Simulation summary

According to HSE06 hybrid DFT, SrCuO2 (space group #63) has a computed band gap of 0.00 eV. In the lab, it shows a band gap of 1.42 eV (single crystal, 300 K, polarized absorption). At the r2SCAN meta-GGA level, the (100) surface plane of YBO2Se (space group #36) (5.6 Å film) shows a computed band gap of 3.44 eV. Experimentally, bulk YBO2Se (Cmc21) has a band gap of 3.45 eV (optical). According to HSE06 hybrid DFT, Cu2HgSiSe2Te2 (space group #39) has a computed band gap of 1.17 eV. At the GGA-PBEsol level, Cs2CdNiF6 (space group #225) (remark: not the ground state) shows a computed band gap of 1.09 eV. At the HISS level, a (010) film of MoRuNi (about 8 Å thick (on the ordered crystal's own axes), with Cu for the outermost Ni) shows a computed band gap of 0.00 eV. According to r2SCAN meta-GGA, fergusonite gadolinium niobate has a computed band gap of 4.07 eV. Measurements on it find an optical gap of 4.93 eV (from a fit that allows for excitons, at an unstated temperature, by diffuse reflectance, on a powder). According to HSE06 hybrid DFT, the (100) surface of Ca3Hf2TaN6 (space group C2/m) (20.8 Å film) has a computed band gap of 0.00 eV. According to HSE06 hybrid DFT, Zr2MoSi6 (space group #21) has a computed band gap of 0.00 eV.